Calculations on Na₃In₂CoO₆ (space group C2/m) with DFT-LDA yield a V/N of 11.0 Å³ per atom.
Calculations on Si₆C₃Sn₂Ge (space group Cm) with MACE-MPA-0 (machine-learned potential) yield a V/N of 17.3 Å³ per atom.
With DFT (PBEsol), we obtain for B1 ScN a V/N of 11.2 Å³ per atom. When it is measured, the volume is 10.94 Å³/atom (diffraction).
Calculations on HfTiZr₂O₈ (space group P1) with SevenNet-l3i5 (machine-learned potential) yield a V/N of 11.7 Å³ per atom.
Calculations on C54-TiSi₂ with DFT-LDA yield a V/N of 13.5 Å³ per atom. Experimentally, it has a volume of 14.14 Å³/atom (diffraction).
With DFT (PBEsol), we obtain for CoCuSn₂ (space group P-3m1) a V/N of 17.2 Å³ per atom.
With EAM (force field), we obtain for Al₄NiAg₃ (space group R-3m) (remark: doubtful: it relaxed to a cell whose proportions differ from the given one's by over 8%) a V/N of 16.1 Å³ per atom.
Calculations on RuZnB₄ (space group Pmm2) with PET-OMat-S (machine-learned potential) yield a V/N of 9.2 Å³ per atom.